Computed values

1. Sc(SCN)2Cl in C2/m: r²SCAN+D4 ε(0) 8.7
2. gallium orthophosphate (GaPO4) in I-4: r²SCAN+rVV10 volume per atom 14.3 Å³ per atom [experiment: GaPO4 (P3121): volume 12.60 Å³/atom (173 K, diffraction)]
3. Re8RuAl2Si3 in P4/mmm: r2SCAN meta-GGA formation energy from the elements -0.32 eV per atom
4. Zr2Al4C5 in R-3m: r²SCAN+rVV10 net spin moment 0.00 μ_B/atom
5. ferroelectric tin hypothiodiphosphate: r2SCAN meta-GGA (remark: without LO-TO splitting) highest-frequency Γ mode without LO–TO splitting 609 cm⁻¹
6. Ta4VRu3 in P4/mmm: r²SCAN+rVV10 net spin moment 0.00 μ_B/atom
7. TbTl9 in P2/m: r2SCAN meta-GGA formation energy from the elements -0.07 eV per atom
8. Li2GeSiO4 in Cm, gap: G0W0: the Bethe-Salpeter equation (on r²SCAN's bands, from G0W0's gap) computed first bright exciton energy (based on the G0W0 gap) 5.44 eV